Simulation summary

[r2SCAN+rVV10] CrSi2 (space group I4/mmm): θ_D^el = 884.4 K [observed: CrSi2 (P6222): Debye temperature 793 K (single crystal, from elastic constants, from the single-crystal elastic constants of Nakamura)]
[PET-MAD-S 1.6 (machine-learned potential)] GaAlSb2 (space group Cm): θ_D^el = 264.3 K
[PBE+D3(BJ)] HfVPtTe6 (space group P3m1), +1.5% biaxial strain in the (0001) plane: V/N = 26 Å³ per atom
[PBEsol] Fe2Co3Pt3 (space group P4mm), +1% uniaxial strain along [100], other dimensions held: electronic density of states near the Fermi level (within about 0.2 eV) = 0.836 states/eV per atom, DOS spin polarization near E_F = -38.53 %, max. atomic spin moment m_s = 2.913 μB, strain energy per atom = 1.230 meV atom⁻¹, σ (uniaxial, tension positive) = 3.292 GPa
[r2SCAN+rVV10] AlGaAsP (space group Pmm2), -1.2% biaxial strain in the (010) plane: V/N = 21 Å³ per atom
[r2SCAN] cobalt(II) chromite (CoCr2O4) (space group F-43m), -2.25% biaxial strain in the (111) plane: V/N = 10 Å³ per atom [observed: unstrained CoCr2O4 (Fd-3m): volume 10.34 Å³/atom (diffraction)]
[MACE-MPA-0 (machine-learned potential)] Li4SiCO6 (space group C2): minimum optical phonon frequency ω_min at the Γ point (imaginary modes negative) = -146.7 cm^-1
[SevenNet-0 (machine-learned potential)] GeIn2S2Te2 (space group I-4m2): V/N = 27 Å³ per atom
[PBEsol] Ge5C7 (space group Cm), at 2 GPa: electronic density of states near the Fermi level (within about 0.4 eV) = 0.179 states/eV per atom
[PET-MAD-S 1.6 (machine-learned potential)] CuAu-type In0.5Ga0.5As: V/N = 26 Å³ per atom
[PBE0@PBE] Ga2Al2SbPAs2 (space group Aem2): calculated band gap E_g = 2.0 eV
[PBEsol] BaPbZr2O6 (space group Pmm2), -1.5% biaxial strain in the (100) plane: V/N = 14 Å³ per atom
[PET-MAD-S 1.6 (machine-learned potential)] Cs4BaBr6 (space group R-3c), +2.4% uniaxial strain along [11-20]: strain energy per atom = 0.761 meV atom⁻¹, σ (uniaxial, tension positive) = 0.242 GPa
[LDA] Cs4As3Cl3 (space group Cm), on the lattice of Cs4P3Cl3: calculated smallest direct gap = 0.435 eV
[PBEsol] Nb2MoN3 (space group P-6m2): V/N = 10 Å³ per atom
[SevenNet-l3i5 (machine-learned potential)] rhenium ditelluride (ReTe2) (space group P-3m1) (remark: doubtful: it includes the strain energy of another functional's geometry): formation energy per atom = 0.1 eV/atom
[PBE] manganese metagermanate (MnGeO3) (space group R3c), -1.2% biaxial strain in the (0001) plane: max. atomic spin moment m_s = 4.277 μB, strain energy per atom = 3.983 meV atom⁻¹, average of the two in-plane principal stresses (tension taken as positive) = -4.959 GPa [observed: unstrained MnGeO3 (orthopyroxene (enstatite type), Pbca): ordered moment 4.37 μB (for Mn, 1.1 K, first Mn sublattice, neutron diffraction)]
[r2SCAN+rVV10] As2OSe2 (space group P4/nmm): calculated band gap E_g = 0.0 eV
[PBEsol] Hf2ZrGeSi2N8 (space group C2), +2% uniaxial strain along [010]: V/N = 12 Å³ per atom
[PBE] monoclinic HfO2 (space group P21/c), +1% biaxial strain in the (001) plane: m_e* = 1.50 m₀
[PET-MAD-S 1.6 (machine-learned potential)] HfCoNiSi2 (space group I-4m2), -2.4% biaxial strain in the (001) plane: V/N = 13 Å³ per atom
[GFN1-xTB (tight binding)] Ga2Al3NP4 (space group Cm), -1% biaxial strain in the (100) plane: V/N = 19 Å³ per atom
[PBE+D3(BJ)] LiCaMg2 (space group P4/mmm): calculated band gap E_g = 0.0 eV
[PBE] NiAs-type chromium monoantimonide, spins alternating (0001) planes: calculated band gap E_g = 0.0 eV [observed: CrSb (P63/mmc): band gap 0 eV (metallic, no gap)]